{"formula": "Nb3V2", "sg": "Fmmm", "xc": "DFT (r2SCAN)", "remark": "doubtful: it relaxed to a cell whose proportions differ from the given one's by over 8%", "mean atomic volume [Å^3/atom]": 16.2}
{"formula": "NaSbOCl₄", "sg": "C2/m", "xc": "rVV10", "mean atomic volume [Å^3/atom]": 22.8}
{"formula": "PbTe", "sg": "P6₃/mmc", "case": "under biaxial strain of +1.2% in the (112̄0) plane", "xc": "DFT (r2SCAN)", "mean atomic volume [Å^3/atom]": 35.8, "experimental value": "unstrained PbTe (Fm-3m): volume 33.36 Å³/atom (120 K, diffraction)"}
{"formula": "BiTeF", "sg": "P6₃mc", "case": "under biaxial strain of +2% in the (0001) plane", "xc": "DFT (PBEsol)", "mean atomic volume [Å^3/atom]": 27.1}